First-principles data

Task: estimate the HSE06 result for BaZnTe2O7 (Ama2).
Answer: volume 14.3 Å3/atom
As measured, BaZnTe2O7 (Ama2) has a volume of 14.12 Å³/atom (296 K, diffraction).

Task: estimate the MACE-MPA-0 (machine-learned potential) result for Sc6Cr2InS3 (C2/m) (remark: not the ground state; without LO-TO splitting).
Answer: highest phonon wavenumber at q = 0 (without LO–TO splitting) 311 1/cm

Q: What does PET-OMAD-S (machine-learned potential) give for hexagonal In3CuSc3Si2 (P-62m, #189) (remark: without LO-TO splitting)?
A: The highest phonon wavenumber at q = 0 (without LO–TO splitting) is 301 1/cm.

Task: estimate the PET-MAD-S 1.6 (machine-learned potential) result for sulvanite NbCu3Te4 (P-43m, #215).
Answer: formation energy per atom -0.37 eV per atom

Task: estimate the r2SCAN+D3(BJ)-ATM result for monoclinic Zn2HgSSe2 (Cm, #8).
Answer: volume 23.3 Å3/atom

Task: estimate the r2SCAN+D3(BJ)-ATM result for orthorhombic SrBa2O3 (Immm, #71) (-3% [010] uniaxial strain).
Answer: average high-frequency dielectric constant 3.807 and static refractive index n(0) averaged over directions 1.951

Q: What does PET-OMAD-S (machine-learned potential) give for cubic InAgAuCa (F-43m, #216)?
A: The incompressibility is 69 GPa.

Task: estimate the SCAN result for Ag2AlInSeS3 (P1) (remark: doubtful: it includes the strain energy of another functional's geometry).
Answer: ΔE_mix vs. C2 Ag2In2SeS3 and C2 Ag2Al2SeS3 1.096 meV atom⁻¹

Task: estimate the r²SCAN result for monoclinic Ti6Zr3CN2 (C2/m, #12) ((001)-plane biaxial strain: +2.4%) (remark: without LO-TO splitting).
Answer: highest phonon wavenumber at q = 0 (without LO–TO splitting) 630 1/cm

Q: What does HSE03 give for tetragonal Sn2MnCr3 (P4mm, #99)?
A: The computed bandgap energy is 0.00 eV.

Task: estimate the r²SCAN result for triclinic AlPdTe4 (P-1, #2) (remark: doubtful: this method may have relaxed the cell to another structure than the given one).
Answer: near-Fermi-level density of states (DOS, window half-width ≈ 0.4 eV) 0.436 states/eV per atom

Task: estimate the LMBJ result for monoclinic AuCaO2 (C2/m, #12).
Answer: computed bandgap energy 1.59 eV

Task: estimate the GGA-PBEsol result for Ta3W4Ti (Pmm2) (remark: without LO-TO splitting).
Answer: highest phonon wavenumber at q = 0 (without LO–TO splitting) 298 1/cm

Q: What does GGA-PBEsol give for tetragonal PdNiPt4Cr2 (I4/mmm, #139)?
A: The formation energy per atom is -0.18 eV per atom.

Q: What does HSE06 give for In2GaAlSb4 (P-4m2)?
A: The computed direct band gap is 0.759 eV.

Q: What does HSE06 give for tetragonal InSnCu2Au2 (I4mm, #107)?
A: The volume is 18.1 Å3/atom.